[r²SCAN+rVV10] orthorhombic CuK2Se4V (space group No. 70): magnetic moment per atom = 0.00 μB per atom
[HSE06] CaGa2P2 (space group R-3m): average volume per atom = 21.1 Å³/atom
[PBE] rhombohedral NaSe2Sm (space group No. 166): D_calc = 5.07 g/cm^3
[PBE] triclinic K3O10V5 (space group No. 1): magnetic moment per atom = 0.11 μB per atom
[PBE] monoclinic Bi2Ni3Se2 (space group No. 12): magnetic moment per atom = 0.00 μB per atom
[r²SCAN+rVV10] rhombohedral B2SSe (space group No. 166): E_form = -0.33 eV/atom
[DD-RSH-CAM with spin-orbit coupling] tetragonal AgC2Rb (space group No. 131): calculated bandgap energy = 5.19 eV
[PBE] CsCl (space group F-43m): average volume per atom = 59.8 Å³/atom; vs measured: CsCl (Pm-3m): volume = 34.84 Å³/atom (diffraction)